According to GFN1-xTB (tight binding), HfSi7C8 (P3m1) has a volume of 11.9 Å³/atom.

According to PET-OMAD-S (machine-learned potential), MoW2Si6 (C222) has a volume of 13.3 Å³/atom.

According to WC, rock-salt ScS (Fm-3m) has a volume of 17.1 Å³/atom. As measured, it has a volume of 17.23 Å³/atom (diffraction).

According to MACE-MPA-0 (machine-learned potential), CuInO (P2/c) (under uniaxial strain of +4.5% in the [100] direction) (remark: doubtful: it relaxed to a cell whose proportions differ from the given one's by over 8%) has a volume of 18.5 Å³/atom.

At the TPSS level, ScLuSi2Se7 (C2) (at a pressure of 8 GPa) shows a volume of 22.5 Å³/atom.

According to PET-MAD-S 1.6 (machine-learned potential), Ga5Al3As8 (P3m1) (P3m1 order with 38% unlike pairs) has a volume of 22.9 Å³/atom.

According to SCAN, LaScSi2O7 (C2) has a volume of 12.7 Å³/atom.

According to r2SCAN, NbTaO5 (Pmc2_1) (-1.5% equibiaxial strain in (001)) has a volume of 16.7 Å³/atom.

At the PET-OMAD-S (machine-learned potential) level, HfTiSiGe (Pm) shows a volume of 16.4 Å³/atom.

At the PBEsol level, Ni7Hf4Ge6 (Im-3m) (+3% equibiaxial strain in (001)) shows a volume of 14.4 Å³/atom.

At the PBE level, Nb2ZnSe6 (P4_2/mnm) (at a pressure of 8 GPa) shows a volume of 21.8 Å³/atom.

According to PBE, HfZrN2 (P-6m2) has a volume of 11.9 Å³/atom.